First-principles data

Compound, Symmetry, Case, Theory, Remark, Result, lab value
Ni3Sn4, C2/m, -1.5% uniaxial strain along [001], DFT (PBEsol), -, longest distance from Ni to its first shell of neighbours 2.734 Å; mean transverse strain 0.505 %, -
SSe3Sn4, "Imma, No. 74", -, SevenNet-l3i5 (machine-learned potential), -, volume 27.1 Å³/atom, -
NaNbO2, P3m1, -, DFT (PBE), -, lattice constant a 2.951 Å; lattice constant c 12.34 Å; density 5.277 g/cm³; mean distance to the nearest neighbour 2.169 Å; shortest distance from Nb to another atom 2.114 Å, -
CrOF, -, sheet, DFT (r2SCAN), without LO-TO splitting, highest zone-center phonon 651 cm-1, -
GeIn2O7Si, "Cm, No. 8", -, DFT (PBE), -, electron effective mass 0.30 m_e, -
CrSb2, "Fdd2, No. 43", (010) in-plane biaxial strain of +1.5%, DFT (PBE), -, volume 23.6 Å³/atom, unstrained CrSb2 (Pnnm): volume = 22.59 Å³/atom (diffraction)
SSeZn2, "R-3m, No. 166", -, DFT (PBEsol), -, volume 17.0 Å³/atom, -
AuSbSn2Te5, "P3m1, No. 156", -, DFT (PBE), doubtful: it includes the strain energy of another functional's geometry, formation energy -0.12 eV/atom, -
Cs2F6Nb, "P-3m1, No. 164", -, revTPSS, -, theoretical band gap 0.00 eV, -
NaPZn, "P4/nmm, No. 129", -, PBE+D3, -, volume 18.3 Å³/atom, -
PtSi2Zr, "Pmn2_1, No. 31", (001) in-plane biaxial strain of -1.2%, DFT (PBEsol), -, volume 15.3 Å³/atom, -
GeSi3, "P2/m, No. 10", (001) in-plane biaxial strain of +2.4%, DFT (PBEsol), -, longest distance from Ge to its first shell of neighbours 2.461 Å; strain normal to the (001) plane -1.156 %, -
S2Ti, "P-3m1, No. 164", -, DFT-LDA, -, density of states within about 0.2 eV of the Fermi level 0.222 states/eV per atom; mean Fermi velocity 3.934 10⁵ m/s, -
Al2CoNi, "P4/mmm, No. 123", 12 GPa, MACE-MPA-0 (machine-learned potential), -, lowest optical phonon at the zone centre (negative if imaginary) 189.3 cm⁻¹, -
CrF6Zr, "Fm-3m, No. 225", -, DFT (PBE), -, magnetic moment 0.50 μB/atom, -
Ge2MoSi2W, "Cm, No. 8", (010) in-plane biaxial strain of +1.2%, PET-OMAD-S (machine-learned potential), -, volume 14.3 Å³/atom, -
InTe, "R3m, No. 160", (0001) in-plane biaxial strain of -1.2%, HSE06@PBE, -, theoretical smallest direct gap 0.985 eV, "unstrained InTe (I4/mcm): band gap = 0.22 eV (polycrystal, optical absorption)"
antiperovskite Sr3SnO, Pm-3m, -, MACE-MPA-0 (machine-learned potential), -, shear modulus (Hill average) 36.87 GPa; Young's modulus (Hill average) 87.46 GPa; elastic constant C11 87.53 GPa; elastic constant C12 25.88 GPa; elastic constant C44 41.56 GPa; Poisson's ratio (Hill average) 0.186, -
L10 CuNi, -, -, DFT (PBEsol), -, formation energy 0.05 eV/atom, -
GeLi8O6, "R-3, No. 148", (0001) in-plane biaxial strain of +0.8%, DFT (PBE), doubtful, hole mass (harmonic mean over directions) 1.364 m_e, -
Zn7S6Se, Imm2, -1.5% biaxial strain in the (001) plane, DFT (PBEsol), -, volume 19.4 Å³/atom, -
Ge3N8Si3, "Pm, No. 6", uniaxial [100] strain of +1.5%, PET-OMAD-S+D3(BJ) (machine-learned potential), -, "energy relative to the unstrained cell 1.882 meV/atom; uniaxial stress, positive in tension 3.628 GPa", -
GeMgSeTe, "P-6m2, No. 187", -, rev-vdW-DF2, -, volume 34.1 Å³/atom, -
InSb, "Immm, No. 71", -, DFT (PBEsol), -, volume 26.6 Å³/atom, InSb (F-43m): volume = 33.98 Å³/atom (diffraction)